r²SCAN+D3(BJ) run on barium tin tetrafluoride (P4/nmm), nanosheet, 2 ML finished: energy of cleavage = 0.29 J m-2
DFT (r2SCAN) run on Si₅C₂Ge₃ (I4̄m2), (100) facet, 5.4 Å thick film (remark: doubtful: it includes the strain energy of another functional's geometry) finished: surface energy γ = 1.25 J m-2
DFT (PBEsol) run on Al₄GaAs₃Sb₂ (R3m), (112̄0) facet, 6.2 Å thick film finished: electron affinity (EA) = 5.04 eV
MACE-MPA-0 (machine-learned potential) run on W4Co4B2AsP (Pm) finished: average volume per atom = 11.4 Å³ per atom
DFT (r2SCAN) run on ZrHf₃O₈ (P4̄m2), Ta at the Hf position (Ta(Hf)) (site 1 of 2), Ta doping level: 16.7% finished: unit cell dimension a = 3.576 Å, c = 10.34 Å, average distance from the dopant site to its 4 nearest neighbors = 1.992 Å, relative change in mean atomic volume = -0.108 %
DFT (PBEsol) run on SnZnSc₂O₆ (R3) finished: Hill shear modulus = 64.04 GPa, Hill Young's modulus EH = 170.6 GPa, elastic stiffness c11 = 285.4 GPa, elastic stiffness c12 = 152.3 GPa
DFT (LDA) run on Cr2SbTe (P-6m2), (11-20) surface, 6.0 Å film (remark: doubtful: it includes the strain energy of another functional's geometry) finished: surface energy γ = 1.20 J m-2
DFT (PBEsol) run on Ba3CaRu2O9 (P-3m1), neutral Ba vacancy (site 1 of 2), 30-atom cell, from the pure elements finished: formation enthalpy = 6.60 eV
MACE-MPA-0 (machine-learned potential) run on Ni3Sn4 (C2/m) finished: average volume per atom = 18.3 Å³ per atom; vs observed: volume 17.86 Å³/atom (diffraction)
DFT (PBEsol) run on stannous sulfide (Pnma), (010) facet, 6.0 Å thick film finished: ionisation energy = 4.94 eV; vs observed: SnS (Pnma): ionisation energy 4.71 eV (single crystal, 300 K, XPS)
RPBE run on NbTiO₄, slab cut parallel to the (100) plane, approximately 10 Å in thickness, {110}-oriented with respect to the parent tetragonal axes finished: E_vac − EF = 4.79 eV
DFT (r2SCAN) run on GaInN₂ (Cm), P at the N position (P(N)) (site 6 of 6), 1 of 18 replaced finished: substitutional energy = 1.47 eV
DFT (PBEsol) run on Co₂FeMn (Immm), (010) facet, 4.1 Å thick film finished: total magnetic moment per atom = 2.44 μ_B/atom
PET-OMat-S (machine-learned potential) run on CoAl (P4/mmm) finished: average volume per atom = 11.6 Å³ per atom
DFT (LDA) run on CoAl7 (P2/m) finished: theoretical band gap Eg = 0.00 eV
DFT (PBEsol) run on MoW₄Si₁₀ (Fmmm), Re at the W position (Re(W)) (site 1 of 2), 1 of 12 replaced finished: unit cell dimension a = 4.524 Å, b = 7.804 Å, c = 22.62 Å, average distance from the dopant site to its 10 nearest neighbors = 2.609 Å, relative change in mean atomic volume = -0.240 %
DFT (PBEsol) run on HfSrSb₂ (R3̄m), Se at the Sb position (Se(Sb)), 1 of 14 replaced finished: average DOS within approximately ±0.4 eV of the Fermi level = 0.284 states/eV per atom
DFT (PBE) run on Heusler LuCu2In (Fm-3m), (110) surface, 4.6 Å film finished: average nearest-neighbor distance = 2.760 Å, separation of the film's two opposite outermost atomic planes = 2.542 Å, smallest interatomic separation = 2.754 Å
DFT (PBEsol) run on cubic GeTe (Fm-3m), (100) surface, 18.0 Å film finished: ionisation energy = 4.34 eV
SevenNet-l3i5 (machine-learned potential) run on HfNbN2 (P4/mmm) finished: highest Γ-point phonon frequency of the simulation cell = 499.3 1/cm
HSE06@PBE run on tetragonal lanthanum oxide chloride, (100) facet, 8.3 Å thick film finished: theoretical band gap Eg = 6.13 eV
SCAN run on W₃TaSe₈ (P6̄m2), P at the Se position (P(Se)) (site 2 of 4), P doping level: 12.5% (remark: doubtful) finished: average DOS within approximately ±0.4 eV of the Fermi level = 0.363 states/eV per atom
PET-MAD-S 1.6 (machine-learned potential) run on Hg₂STe (R3m) finished: E_form = -0.18 eV per atom
DFT (r2SCAN) run on Si₅C₄Ge (Cm), neutral Si monovacancy (V(Si)) (next to 2 C), 30-atom simulation cell finished: average DOS within approximately ±0.4 eV of the Fermi level = 0.131 states/eV per atom